Calculated properties

With GGA-PBEsol, we obtain for KNaF2 (R-3m) a volume of 15 Å³ per atom. Experimentally, unstrained MnTe (NiAs type, P63/mmc) has an ordered moment of 5 μB (for Mn). Calculations on hexagonal MnTe ((0001) biaxial strain, ε = -1%) with HSE yield a largest spin moment on one atom of 4.388 μB. With r2SCAN+D3(BJ), we obtain for Cu5FBr4 (I4/mmm) (remark: doubtful) a density of states within about 0.2 eV of the Fermi level of 0.038 states/eV per atom. With SevenNet-l3i5 (machine-learned potential), we obtain for Zn2HgSeTe2 (P3m1) a formation energy of -0.4 eV per atom. With HSE, we obtain for Ruddlesden-Popper TiSr2O4 (I4/mmm) a calculated smallest direct gap of 3.614 eV. Calculations on AlBa2NbO6 (P4/mmm) with GGA-PBEsol yield a volume of 13 Å³ per atom. With GGA-PBEsol, we obtain for Rh2CoNiAl4 (P4/mmm) a net magnetic moment of 0.0 μB per atom. As measured, unstrained HfSiO4 (I41/amd) has a volume of 10.73 Å³/atom (diffraction). With GGA-PBE, we obtain for hafnon (HfSiO4) (uniaxial strain ∥ [100]: +3.6%) a volume of 11 Å³ per atom.